When Cu3PSe3S (Cm) is calculated with DFT-r2SCAN, the volume is 19.6 Å³ per atom.

We ran DFT-r2SCAN on FeIr3 (No. 139) and found that its volume is 13.8 Å³ per atom.

We ran DFT-r2SCAN on La5Mn5O16 (No. 1) and found that its volume is 11.9 Å³ per atom.

We ran DFT-r2SCAN on OSb2Y4 (No. 139) and found that its volume is 24.4 Å³ per atom.

We ran DFT-r2SCAN on iron diboride (No. 59) and found that its volume is 7.6 Å³ per atom. Experiment gives FeB2 (P6/mmm) a volume of 8.12 Å³/atom (diffraction).

When Cu5Pd4Sb (No. 2) is calculated with DFT-r2SCAN, the volume is 13.9 Å³ per atom.

When PbS8Zr4 (No. 166) is calculated with DFT-r2SCAN, the volume is 25.1 Å³ per atom.

When Ga2Mg4Nd (No. 65) is calculated with DFT-r2SCAN, the volume is 22.2 Å³ per atom.

We ran DFT-r2SCAN on ScAl2B6 (P6/mmm) and found that its volume is 8.9 Å³ per atom.

When ZrCu (Cm) is calculated with r2SCAN+rVV10, the volume is 17.2 Å³ per atom.

When O6RuY2 (No. 14) is calculated with r2SCAN+rVV10, the volume is 12.5 Å³ per atom.

When BeHg3Te4 (No. 121) is calculated with r2SCAN+rVV10, the volume is 31.1 Å³ per atom.

When Sr2Bi (I4/mmm) is calculated with DFT-r2SCAN, the volume is 39.5 Å³ per atom. As measured, it has a volume of 36.98 Å³/atom (diffraction).

When BiMg2O6V (No. 63) is calculated with DFT-r2SCAN, the volume is 13.3 Å³ per atom.

We ran DFT-r2SCAN on C2CrSc (No. 194) and found that its volume is 10.4 Å³ per atom.

We ran DFT-r2SCAN on Hf4O32OsSr23 (No. 65) and found that its volume is 17.2 Å³ per atom.

We ran DFT-r2SCAN on Pd12Au6Sn (R-3) and found that its volume is 15.9 Å³ per atom.

When ScNb2O6 (P42/mnm) is calculated with DFT-r2SCAN, the volume is 11.9 Å³ per atom.

When Ba3Zr2O7 (I4/mmm) is calculated with r2SCAN+rVV10, the volume is 15.9 Å³ per atom.

When GePd4 (No. 2) is calculated with DFT-r2SCAN, the volume is 15.0 Å³ per atom.

When Ta5W4 (No. 139) is calculated with r2SCAN+rVV10, the volume is 16.8 Å³ per atom.

We ran r2SCAN+rVV10 on Ba4GeSiSe8 (Pmc21) and found that its volume is 29.9 Å³ per atom.

When FeGe2 (I4/mcm) is calculated with DFT-r2SCAN, the volume is 14.3 Å³ per atom.

When CHf4In2N (No. 164) is calculated with DFT-r2SCAN, the volume is 17.1 Å³ per atom.

We ran DFT-r2SCAN on IrLiSn2 (No. 63) and found that its volume is 20.1 Å³ per atom.

When Mn8Al19 (Cm) (no spin) is calculated with DFT-r2SCAN, the volume is 13.8 Å³ per atom.

When O32TaZr15 (No. 1) is calculated with DFT-r2SCAN, the volume is 11.8 Å³ per atom.

We ran DFT-r2SCAN on RuY (No. 221) (ISPIN = 1) and found that its volume is 19.5 Å³ per atom.

We ran DFT-r2SCAN on Ti5TaCo4 (P4/mmm) and found that its volume is 14.2 Å³ per atom.

We ran DFT-r2SCAN on 2H-LiS2Ta and found that its volume is 15.7 Å³ per atom.

We ran DFT-r2SCAN on GeLa2S (No. 166) and found that its volume is 28.6 Å³ per atom.

When Ca2N2Zn (No. 139) is calculated with r2SCAN+rVV10, the volume is 15.8 Å³ per atom. Experiment gives Ca2N2Zn (I4/mmm) a volume of 16.26 Å³/atom (diffraction).